Calculations on AgAlO3 (Pmma) with DFT-r2SCAN yield an E_f of -1.6 eV atom⁻¹.

Calculations on NaCdAs (P4/nmm) with DFT-r2SCAN yield a net magnetic moment μ of 0.0 μ_B/atom.

Calculations on TlCuFe2Se4 (P31) with HSEsol yield a net magnetic moment μ of 0.0 μ_B/atom.

With DFT-r2SCAN, we obtain for columbite-type magnesium metaniobate an E_f of -3.0 eV atom⁻¹. Measurements on it find a formation enthalpy of -2576 kJ/mol, or -2.966 eV/atom (powder, DSC heat of reaction of MgO with Nb2O5).

Calculations on Sc3Al2B3O12 (Ia-3d) with DFT-r2SCAN yield an atomic volume of 8 Å³ per atom.

Calculations on CeScCdH7 (P4/nmm) with r²SCAN+rVV10 yield an E_f of -0.4 eV atom⁻¹.

With DFT-r2SCAN, we obtain for the (001) surface of Y12Fe2Ru3Pb (Immm) a surface energy σ of 1.1 J/m2.

Calculations on the (221) surface of TiMo2Si (P42/mmc) with DFT-r2SCAN yield a surface energy σ of 2.8 J/m2.

Calculations on ZrNb2O7 (P2_1/c) with r²SCAN+rVV10 yield an E_f of -3.2 eV atom⁻¹.

Calculations on Co2Sb2O5 (P-1) with r²SCAN+U+rVV10 yield a net magnetic moment μ of 0.0 μ_B/atom.

Calculations on CoNiPd4Si3 (Amm2) with DFT-PBEsol yield an atomic volume of 13 Å³ per atom.

Calculations on Fe3TaO7 (C2/m) with r²SCAN+U+rVV10 yield a calculated energy band gap of 1.3 eV.